Calculated properties

Compound & Space group & Case & Theory & Remark & Magnetic moment per atom [μB per atom] & experimental value \\
\hline
triclinic NiLaO$_{4}$ & P$\bar{1}$ & - & TASK & - & 0.17 & - \\
Mn7Pd & Im-3m & - & r2SCAN & - & 3.50 & - \\
HfTa2MoO6 & R3 & - & vdW-DF-cx & - & 0.00 & - \\
CuSc2CrO6 & C2/m & - & r2SCAN & - & 0.30 & - \\
orthorhombic IrVO$_{4}$ & Cmmm & - & TPSS & - & 0.12 & - \\
RhAu & I41/amd & - & r2SCAN+D3(BJ) & - & 0.54 & - \\
cubic RuIr & Pm$\bar{3}$m & - & HSE12 & - & 1.99 & - \\
cubic Ti & Pm$\bar{3}$n & - & r2SCAN & - & 0.90 & - \\
Ag2Fe2SeTe3 & C2 & - & mBEEF & not the ground state & 1.01 & - \\
cubic Pd$_{7}$Fe & Fm$\bar{3}$m & - & BEEF-vdW & - & 0.67 & - \\
MnMoCo2 & P4/mmm & - & WC & - & 0.28 & - \\
FePt & P4/nmm & - & r2SCAN & doubtful: it relaxed to a cell whose proportions differ from the given one's by over 8% & 1.74 & FePt (P4/mmm): saturation moment per atom = 1.7 μB (magnetization) \\
tetragonal CoAgCuBr$_{4}$ & I$\bar{4}$ & - & r2SCAN & - & 0.43 & - \\
Fe2CoGe & P4/mmm & -1% biaxial strain in the (100) plane & HISS & - & 2.01 & unstrained Fe2CoGe (F-43m): saturation moment per atom = 1.35 μB (polycrystal, 5 K, SQUID magnetometry at 5 T) \\
L12 Pt$_{3}$Cr & - & under biaxial strain of +2.25% in the (110) plane & AM05 & - & 0.66 & unstrained Pt3Cr (Cu3Au type, Pm-3m): saturation moment per atom = 0.545 μB (0 K, ordered state) \\
orthorhombic Co$_{5}$Mo & Cmmm & - & BLYP & - & 0.61 & - \\
full-Heusler Co$_{2}$MnSb & - & - & PBEsol+SOC & - & 1.49 & - \\
tetragonal NiPtFe & I4mm & (110) in-plane biaxial strain of +2.4%, no out-of-plane cell relaxation & LDA & - & 1.21 & - \\
TaOsFeZn & Imm2 & - & PBEsol & - & 0.19 & - \\
monoclinic Ni$_{5}$Ge & C2/m & - & r2SCAN & - & 0.30 & - \\
rhombohedral FeBiO$_{3}$ & - & under biaxial strain of -2% in the (0001) plane & r2SCAN & - & 0.00 & FeBiO3 (perovskite): saturation moment per atom = 0.01 μB (in a saturating field, 5 K, weak ferromagnetism of canted antiferromagnet, epitaxial film, SQUID magnetometry) \\
α-MnSe & Fm-3m & - & TPSS & not the ground state & 2.39 & - \\
CrSnO2 & P63/mmc & +1.5% biaxial strain in the (11-20) plane & r2SCAN & - & 0.74 & - \\
cubic FeZr$_{3}$O & Pm$\bar{3}$m & - & BLYP & not the ground state & 0.48 & - \\
Sc$_2$CrAuC & No. 123 & 4 GPa & HSE06 & - & 0.51 & - \\
tetragonal InCoSc$_{2}$ & P4/mmm & under biaxial strain of -1% in the (100) plane & PBEsol & - & 0.15 & - \\
rhombohedral MnCaF$_{6}$ & R$\bar{3}$ & ε = -4.5% along [0001], all other strain components zero & LDA & - & 0.38 & - \\
monoclinic NiCoIr$_{2}$ & C2/m & ε = +1.5% along [100], all other strain components zero & LDA & - & 0.54 & - \\
monoclinic Sc$_{2}$NiS$_{4}$ & C2/m & - & rVV10 & not the ground state & 0.00 & - \\
D019 SnFe$_{3}$ & P6$_{3}$/mmc & [11$\bar{2}$0], [0001] shear strain component = +5.4% & r2SCAN & - & 2.00 & unstrained SnFe3 (P63/mmc): saturation moment per atom = 1.7 μB (single crystal, 2 K, SQUID magnetometry) \\
monoclinic GaCrCu$_{2}$O$_{4}$ & C2/m & - & PBEsol+U & - & 0.00 & - \\
CrAg5 & Cmmm & - & PBEsol+SOC & - & 0.72 & - \\